Computed values

Within LDA, Cu₂AgSb (space group R3̄m, #166) (external pressure of 4.5 GPa) is found to have an average volume per atom of 15.3 Å³/atom.
Within rVV10, Cd2FeClBr5 (space group P3m1) is found to have an average volume per atom of 27.2 Å³/atom.
Within GGA-PBEsol, AlGa₅N₆ (space group P3m1, #156) (biaxially strained by -1.2% in the (0001) plane) is found to have an average volume per atom of 11.0 Å³/atom.
Within GGA-PBE, Ni₂LaB₂C (space group I4/mmm, #139) is found to have an average volume per atom of 11.8 Å³/atom.
ordered CGe₀.₅Si₂.₅ (space group Cm, #8) was studied in MACE-MPA-0 (machine-learned potential), where its average volume per atom equals 15.3 Å³/atom.
InLi (space group Pm3̄m, #221) was studied in r²SCAN, where its average volume per atom equals 18.9 Å³/atom. As measured, InLi (Fd-3m) has a volume of 19.53 Å³/atom (diffraction).
HgCuAgI₄ (space group P222, #16) was studied in GGA-PBE, where its average volume per atom equals 37.6 Å³/atom.
InAl3O6 (space group R32) was studied in GGA-PBEsol, where its average volume per atom equals 9.5 Å³/atom.
Within GGA-PBEsol, tetragonal Ta₅Si₃ (biaxially strained by +1.6% in the (001) plane) is found to have an average volume per atom of 15.9 Å³/atom. As measured, unstrained Ta5Si3 (I4/mcm) has a volume of 15.76 Å³/atom (diffraction).
AlTaO4 (space group Cmmm) (-1% biaxial strain in the (100) plane) was studied in GGA-PBE, where its average volume per atom equals 10.4 Å³/atom. Experiment gives unstrained AlTaO4 (C2/m) a volume of 11.73 Å³/atom (diffraction).
Within GGA-PBEsol, Mn (space group Im3̄m, #229) (remark: not the ground state) is found to have an average volume per atom of 10.4 Å³/atom. When Mn (I-43m) is measured, the volume is 12.21 Å³/atom (298 K, diffraction).
Within GGA-PBE, NiFeP (space group Pm, #6) (biaxially strained by -1% in the (010) plane) is found to have an average volume per atom of 11.0 Å³/atom.